When β-USi2 in P6/mmm is calculated with r2SCAN meta-GGA, the mean U Bader volume is 20.8 Å³ and the mean Si Bader volume is 17.5 Å³.
We ran r2SCAN meta-GGA on tetragonal Zn11Sn in I4_1/amd and found that its resistivity–mean free path product along the worst axis is 18.4 ×10⁻¹⁶ Ω m².
Experiment gives K3V(PO4)2 (P21/c) a volume of 14.64 Å³/atom (diffraction). We ran r²SCAN+U on K3V(PO4)2 in P-3m1 and found that its volume is 13.5 Å^3/atom.
We ran r2SCAN meta-GGA on Ca3Zn2In in Cmmm and found that its bulk modulus B_0 is 37 GPa.
We ran r2SCAN meta-GGA on tetragonal NaCr2CmO8 in I-4m2 and found that its nearest-neighbour Cr–O distance is 1.64 Å, its minimum Cm–O interatomic distance is 2.38 Å and its nearest-neighbour Na–O distance is 2.40 Å.
We ran r2SCAN meta-GGA on Mg5Ni4Cu in P4/mmm and found that its E_f is -0.08 eV per atom.
When hexagonal Hf3C2Sb in P6_3/mmc is calculated with r2SCAN meta-GGA, the bulk modulus B_0 is 174 GPa.
When orthorhombic Sr5SiSb2 in Pnma is calculated with HSE06 hybrid DFT, the calculated energy band gap is 0.93 eV.
When V3Ru7 in Immm is calculated with r2SCAN meta-GGA, the reflectance at 450 nm is 70 %, the reflectance at 550 nm is 69 %, the reflectance at 633 nm is 69 % and the reflectance at 650 nm is 69 %.
We ran r²SCAN+U+rVV10 on CoSb2O3Cl2 in P-1 and found that its in-plane effective electron mass m*_e,∥ is 0.57 mₑ, its electron density-of-states effective mass is 1.3 mₑ, its effective density of states in the conduction band at 300 K is 3.5e+19 cm⁻³, its energy separation to the next conduction band of the same spin is 0.04 eV, its m_h is 2.2 mₑ and its in-plane hole mass is 1.7 mₑ.
We ran r²SCAN+rVV10 on trigonal Lu2CAt2 in P-3m1 and found that its E_f is -0.96 eV per atom.
When Sr2ZnNbO6 in C2/m is calculated with r2SCAN meta-GGA, the volume is 12.6 Å^3/atom.